Cu (Fm-3m) by GGA-PBEsol -> bulk modulus B_0 166 GPa; vs expt.: bulk modulus = 137 GPa (fcc)
Al3GaSb2As2 (Pmm2, no. 25) by SevenNet-l3i5 (machine-learned potential) -> bulk modulus B_0 56 GPa
β-indium monoselenide by r2SCAN+rVV10 -> bulk modulus B_0 28 GPa; vs expt.: InSe (γ, R3m): bulk modulus = 24 GPa (single crystal, single-crystal XRD)
NaCaLaI6 (P312, no. 149) by GGA-PBE -> bulk modulus B_0 16 GPa
ordered GaSb0.75P0.25 (P-43m, no. 215) by GGA-PBEsol -> bulk modulus B_0 58 GPa
Cu2InAlO4 (P-3m1, no. 164) by r2SCAN+rVV10 -> bulk modulus B_0 161 GPa
Ga4PAs2Sb (Pmm2, no. 25) by PET-OMat-S (machine-learned potential) -> bulk modulus B_0 57 GPa
Ga6P5As (C222) by PET-OMAD-S (machine-learned potential) -> bulk modulus B_0 75 GPa
CoRhAl (P3m1, no. 156) by SevenNet-0 (machine-learned potential) -> bulk modulus B_0 165 GPa
SrInPb (Pnma, no. 62) by MACE-MPA-0 (machine-learned potential) -> bulk modulus B_0 28 GPa
Nb2AsP (P-6m2) by GGA-PBEsol -> bulk modulus B_0 187 GPa
InBPAs (P3m1, no. 156) by LDA -> bulk modulus B_0 87 GPa
cubic PTO, started as Pmmm by GGA-PBE -> bulk modulus B_0 172 GPa; vs expt.: PbTiO3 (tetragonal perovskite, P4mm): bulk modulus = 82.4 GPa (Birch-Murnaghan fit, K0' assumed 4.0, X-ray diffraction compression)
Ga2AlAs2Sb (Cm, no. 8) by PET-MAD-S 1.6 (machine-learned potential) -> bulk modulus B_0 61 GPa
calcium selenate (Cmcm, no. 63) by MACE-MPA-0 (machine-learned potential) -> bulk modulus B_0 57 GPa
CdZnO2 (R-3m) by SevenNet-0 (machine-learned potential) -> bulk modulus B_0 156 GPa
VFe2Hf (Fm-3m) by GGA-PBEsol -> bulk modulus B_0 202 GPa
ordered Ag2Sb0.25As0.75 (Amm2, no. 38) by MACE-MPA-0 (machine-learned potential) -> bulk modulus B_0 73 GPa
InGaAlP3 (P3m1) by GGA-PBEsol -> bulk modulus B_0 78 GPa
Hf2SSeTe2 (C2/m, no. 12) by SevenNet-0 (machine-learned potential) -> bulk modulus B_0 27 GPa
InSc2BN4 (Cm, no. 8) by SevenNet-0 (machine-learned potential) -> bulk modulus B_0 72 GPa
wurtzite zinc sulphide by LDA -> bulk modulus B_0 85 GPa; vs expt.: bulk modulus = 76.4 GPa (single crystal)
HfZrGe2O8 (I-4m2, no. 119) by GGA-PBEsol -> bulk modulus B_0 209 GPa
aluminium fluoride (Pm-3m, no. 221) by GGA-PBEsol -> bulk modulus B_0 130 GPa; vs expt.: AlF3 (R-3c): bulk modulus = 53.06 GPa (powder, 295 K, diamond-anvil X-ray diffraction)